DFT results

compound & symmetry & system & functional & remark & result & experiment \\
\hline
2H-SnS2 & P-3m1 & - & r2SCAN meta-GGA & - & low-frequency dielectric constant 12 & static permittivity 17.8 (in the basal plane) \\
NaCl-type TmAs & - & - & MS2 & - & volume per atom 23 Å³ per atom & volume 23.28 Å³/atom (diffraction) \\
perovskite NdScO3 & - & - & r2SCAN meta-GGA & - & heat of formation -3.8 eV atom⁻¹ & - \\
tetragonal Cd3P2 & - & - & vdW-DF-cx & - & volume per atom 23 Å³ per atom & Cd3P2 (Pn-3m): volume 22.25 Å³/atom (diffraction) \\
cubic BaF2 & Fm-3m & on the r2SCAN structure & r2SCAN with independent particles and HSE06's gap & - & high-frequency dielectric constant ε∞ 2.26 & electronic permittivity 2.17 (fluorite, 298 K) \\
HfMo2 & Fd-3m & - & DFT-LDA & - & volume per atom 17 Å³ per atom & volume 18.13 Å³/atom (diffraction) \\
CaNb2O6 & Pbcn, #60 & using the r²SCAN-relaxed structure & r2SCAN with independent particles and HSE06's gap & - & high-frequency dielectric constant ε∞ 4.39 & - \\
ZnMn2O4 & I41/amd & - & r2SCAN+rVV10 & the highest polar mode's & TO phonon wavenumber at the Brillouin zone centre 619 1/cm & - \\
Sr2Bi2O5 & Pnma, #62 & - & r2SCAN meta-GGA & - & heat of formation -2.1 eV atom⁻¹ & - \\
YCo3B2 & P6/mmm & - & r2SCANh & - & Co spin magnetic moment ms 0.98 Bohr magnetons & - \\
B1 RbF & - & - & HSE06 hybrid DFT & of the electrons alone, at long wavelengths & refractive index 1.40; birefringence 0.000 & refractive index 1.396 (cubic, at 589 nm) \\
monoclinic NaNiO2 & - & - & revPBE & - & shear modulus (isotropic average) 58.7 GPa; orientation-averaged Young's modulus 146 GPa; effective isotropic Poisson ratio 0.244; elastic constant C11 125 GPa; elastic constant C12 72.7 GPa; elastic constant C13 43.1 GPa & - \\
GdAl2 & Fd-3m & - & revPBE & - & Gd spin magnetic moment ms 7.18 Bohr magnetons & - \\
Cr5Si3 & I4/mcm, #140 & - & MS2 & in its own antiferromagnetic order & magnetic moment 0.0 μ_B/atom & - \\
ilmenite FeTiO3 & R-3, #148 & - & vdW-DF2 & - & heat of formation -2.5 eV atom⁻¹ & formation enthalpy -2.5537 eV/atom (ilmenite, 298 K, internally consistent dataset, optimised value) \\
KYbSiS4 & P21, #4 & using the r²SCAN-relaxed structure & HSE06 hybrid DFT & - & computed smallest direct gap 2.03 eV & - \\
trirutile CoSb2O6 & - & - & revPBE+D3 & D3 may have made this false & volume per atom 12 Å³ per atom & volume 11.14 Å³/atom (diffraction) \\
Ba3NiSb2O9 & P63mc & on the r2SCAN+D3 structure & PBEsol+U & on the structure from r²SCAN+D3, of the electrons alone, at long wavelengths & refractive index 2.18; birefringence 0.0512 & - \\
BiTeI & P3m1, #156 & - & SCAN & - & computed energy gap 1.3 eV & band gap 0.36 eV (trigonal polar layered, optical spectroscopy) \\
C40 VSi2 & P6422, #181 & - & vdW-DF3-opt2 & - & volume per atom 13 Å³ per atom & volume 12.82 Å³/atom (diffraction) \\
L12 NbRh3 & - & - & rev-vdW-DF2 & - & elastic constant C33 420 GPa; elastic constant C44 189 GPa; elastic constant C66 189 GPa & - \\
AuI & P42/ncm, #138 & - & DFT-LDA & - & lattice parameter a 4.096 Å; unit-cell parameter c 13.927 Å & a = 4.36 Å (AuI type, tetragonal) \\
UB2 & P6/mmm & - & BLYP & - & lattice parameter a 3.124 Å; unit-cell parameter c 4.123 Å & a = 3.13, c = 3.989 Å (diffraction) \\
AlB2-type ZrB2 & P6/mmm & - & MS2 & - & elastic constant C33 438 GPa; elastic constant C44 268 GPa; elastic constant C66 271 GPa & C33 436 GPa (single crystal, 300 K, rectangular parallelepiped resonance), C44 247.5 GPa (single crystal, 300 K), C66 255.4 GPa (single crystal, 300 K, rectangular parallelepiped resonance) \\